First-principles data

Crystal, Symmetry, System, Method, Formation enthalpy [eV atom⁻¹], experimental value
ScHfSi, #194, -, DFT-PBEsol, -0.55, -
Sc3InN4, C2/m, C2/m order with 46% unlike pairs, DFT-PBE, -1.32, -
hexagonal sodium antimonide, -, -, DFT-PBE, -0.44, "formation enthalpy = -200 kJ/mol (298 K, thermochemical tables)"
RuOs, #65, -, DFT-PBE, 0.61, -